| compound | symmetry | method | remark | formation enthalpy [eV atom⁻¹] | experiment |
|---|---|---|---|---|---|
| SnRhRuTi | #216 | HSE06 | doubtful: it includes the strain energy of another functional's geometry | -0.8 | - |
| MgLiRbTe2 | #119 | PET-OMAD-S (machine-learned potential) | - | -1.0 | - |
| Zn5STe4 | R3m | HSE06 | - | -0.6 | - |
| InNa2AsIBr5 | #1 | PET-MAD-S 1.6 (machine-learned potential) | - | -1.1 | - |
| In2CdSiO6 | #146 | RPA@r²SCAN | - | -2.0 | - |
| Ca4Zn2SbAsBi2 | #8 | r²SCAN+SOC | doubtful: it includes the strain energy of another functional's geometry | -0.9 | - |
| Ta2N (ditantalum nitride) | #162 | LAK | - | -1.0 | formation enthalpy -270.7 kJ/mol, or -0.9352 eV/atom (298.15 K, combustion bomb calorimetry) |
| ZnAgAu5 | #123 | HSE06 | doubtful: it includes the strain energy of another functional's geometry | -0.1 | - |